DFT results

Formula & Space group & lab value & Method & Static k value \\
\hline
Al$_4$SrO$_7$ & C2/c, #15 & - & r2SCAN & 7.2 \\
Nb$_2$Sr$_4$O$_9$ & P-3c1, #165 & - & r2SCAN & 14.7 \\
SnIn$_2$ZnP$_4$ & I-42m, #121 & - & r2SCAN & 12.8 \\
VRb$_2$O$_3$ & Cmce, #64 & - & r2SCAN+U, with HSE06's ε∞ & 7.3 \\
SrCa3O4 & Pm-3m & - & r2SCAN & 18.2 \\
MoSc$_2$O$_6$ & P4$_2$/mnm, #136 & - & r2SCANh & 59.1 \\
Zn$_2$GeS$_4$ & I-4, #82 & - & r2SCAN & 8.8 \\
Cd(C$_5$H$_3$O$_2$N$_2$)(N$_3$) & P2$_1$/c, #14 & - & r2SCAN+D4 & 4.6 \\
BN & F-43m, #216 & static permittivity = 7.1 (cubic, 300 K, IR reflectivity) & r2SCAN & 6.9 \\
brannerite-type ZnV2O6 & C2/m & static permittivity = 14.6 (polycrystal, microwave dielectric measurement) & r2SCAN & 19.0 \\
sellaite (MgF$_2$) & - & static permittivity = 5.5 & r2SCAN & 5.1 \\
wakefieldite (VYO$_4$) & - & static permittivity = 11.03 (polycrystal, microwave TE01δ resonator) & r2SCANh & 10.9 \\
Pb$_2$TeBr$_2$ & C2/m, #12 & - & HSEsol & 48.4 \\
ordered Hf$_{0.5}$Zr$_{0.5}$O$_2$ & P2$_1$/c, #14 & Hf0.5Zr0.5O2 (alloy): static permittivity = 61 (10 nm film, 1 kHz, zero bias, oxygen-deficient (0.1 s ozone dose), mixed orthorhombic/tetragonal, small-signal capacitance) & PBE0 & 27.9 \\
ZnGa2S4 & P-42m & - & r2SCAN & 8.9 \\
ScIn3S6 & I41/amd & - & r2SCAN & 13.2 \\
Mg4HgS5 & Cmc21 & - & r2SCANh & 7.8 \\
MnO$_7$Y$_3$ & C222$_1$, orthorhombic & - & r2SCAN, with HSE06's ε∞ & 18.5 \\
WLuO$_4$ & P-1, #2 & - & r2SCAN+U+rVV10 & 24.4 \\
Ba$_2$Si$_3$O$_8$ & P2$_1$/c, #14 & static permittivity = 8.2 (polycrystal, 98.6% dense, Hakki-Coleman resonator) & r2SCAN0 & 8.0 \\
PaMn$_3$O$_6$ & P1, #1 & - & r2SCAN, with HSE06's ε∞ & 17.3 \\
wolframite WNiO$_4$ & - & static permittivity = 19.7 (298 K, eps33, at 5-500 kHz) & r2SCAN, with HSE06's ε∞ & 15.0 \\
orthorhombic perovskite AlScO$_3$ & - & - & r2SCAN0 & 17.1 \\
MgPbF$_4$ & Cmc2$_1$, #36 & - & PBE0 & 31.0 \\